Simulation summary

According to r2SCAN, Sc4Mg3In (R-3m) has a mean interband ε2 from 800 to 2500 nm of 24.
At the r²SCAN+U level, CoO6SbZr (P42nm, tetragonal) shows a quadrupole coupling size (Zr) of 32.9 MHz, a highest NQR line (Zr) of 9.82 MHz, a field gradient Vzz (Sb) of 4.28 ×10²¹ V/m², a field gradient's asymmetry (Sb) of 0.36, a quadrupole coupling size (Sb) of 56.1 MHz and a highest NQR line (Sb) of 16.4 MHz.
According to r²SCAN+rVV10, Rb2CaPaSe4 (P2/m) has a theoretical band gap of 0.84 eV.
At the r²SCAN+rVV10 level, NiBi3 (P21/m) shows a formation energy of 0.07 eV per atom. As measured, NiBi3 (Pnma) has a formation enthalpy of -8.001 kJ/mol (298.15 K, solution calorimetry in liquid Bi).